Simulation summary

At the r2SCAN+rVV10 level, monoclinic In5YI8 [C2] shows a volume of 39.1 Å³ per atom.
According to r2SCAN+rVV10, orthorhombic CaAgTl2Cl5 [Cmc21] has a volume of 27.0 Å³ per atom.
At the r2SCAN meta-GGA level, rhombohedral RhLa2Ba [R-3m] shows a volume of 40.5 Å³ per atom.
At the r2SCAN+rVV10 level, monoclinic C13H16O3 [P21] shows a volume of 8.5 Å³ per atom.
According to r2SCAN meta-GGA, cubic RuLa3Sr [Pm-3m] has a volume of 37.4 Å³ per atom.
At the r2SCAN meta-GGA level, hexagonal MnCr3Nb2 [P63/mmc] shows a volume of 14.0 Å³ per atom.
At the r2SCAN meta-GGA level, tetragonal In4AuPd5 [P4/mmm] shows a volume of 17.2 Å³ per atom.
According to r2SCAN meta-GGA, trigonal TcNaCsF6 [P-31c] has a volume of 20.2 Å³ per atom.
According to r2SCAN meta-GGA, Ca3In2 [C2/c] has a volume of 31.2 Å³ per atom.
At the r2SCAN+rVV10 level, monoclinic La6Sb2Te3Se [C2/m] shows a volume of 33.2 Å³ per atom.
According to r2SCAN meta-GGA, tetragonal SnNi2Ho2 [P4/mbm] has a volume of 19.2 Å³ per atom.
According to r2SCAN meta-GGA, orthorhombic IrCoMnTa [Pmmm] has a volume of 14.5 Å³ per atom.
At the r2SCAN+U level, Cu2FeO2(BO3) [P1] shows a volume of 9.9 Å³ per atom.
According to r2SCAN meta-GGA, orthorhombic Mo6W5Ta [Immm] has a volume of 15.9 Å³ per atom.
According to r2SCAN+U, orthorhombic Na2V3O13P2 [Pccn] has a volume of 12.7 Å³ per atom.
According to r2SCAN meta-GGA, orthorhombic GaIrNb14 [Cmmm] has a volume of 17.5 Å³ per atom.
At the r2SCAN meta-GGA level, Sr8PdPt2 [C2/m] shows a volume of 40.0 Å³ per atom.
At the r2SCAN meta-GGA level, rhombohedral Au2Pt7Ca3 [R-3m] shows a volume of 18.8 Å³ per atom.
At the r2SCAN meta-GGA level, orthorhombic In6Fe6Sc [Immm] shows a volume of 17.2 Å³ per atom.
According to r2SCAN meta-GGA, tetragonal AlPt6Ti [P4/mmm] has a volume of 14.9 Å³ per atom.
At the r2SCAN meta-GGA level, cubic LiEu2CN2Br3 [Fd-3m] shows a volume of 21.2 Å³ per atom.
According to r2SCAN meta-GGA, CoIr2 [C2/m] has a volume of 13.2 Å³ per atom.
At the r2SCAN meta-GGA level, tetragonal ZnCoFeTi [P-4m2] shows a volume of 12.7 Å³ per atom.
At the r2SCAN+rVV10 level, Ra3Zr2S7 [I4/mmm] shows a volume of 27.5 Å³ per atom.
According to r2SCAN meta-GGA, monoclinic CuBaB2O5 [C2] has a volume of 13.2 Å³ per atom. In the lab, it shows a volume of 13.04 Å³/atom (diffraction).
At the r2SCAN meta-GGA level, NH4Zr2(PO4)3 [R3c] shows a volume of 12.2 Å³ per atom.
At the r2SCAN+rVV10 level, orthorhombic MgSr2AsP [Cmc21] shows a volume of 27.6 Å³ per atom.
According to r2SCAN meta-GGA, La8Ru3Ir2 [C2/m] has a volume of 30.1 Å³ per atom.
According to r2SCAN meta-GGA, PrPdSi [P21/c] has a volume of 21.1 Å³ per atom.
At the r2SCAN+U+rVV10 level, trigonal Fe2AgI6Cl2 [P-3] shows a volume of 37.6 Å³ per atom.
At the r2SCAN+rVV10 level, monoclinic ZrCoRbSe3 [P21/m] shows a volume of 25.8 Å³ per atom.
According to r2SCAN+rVV10, SrCaN [P21/m] has a volume of 26.6 Å³ per atom.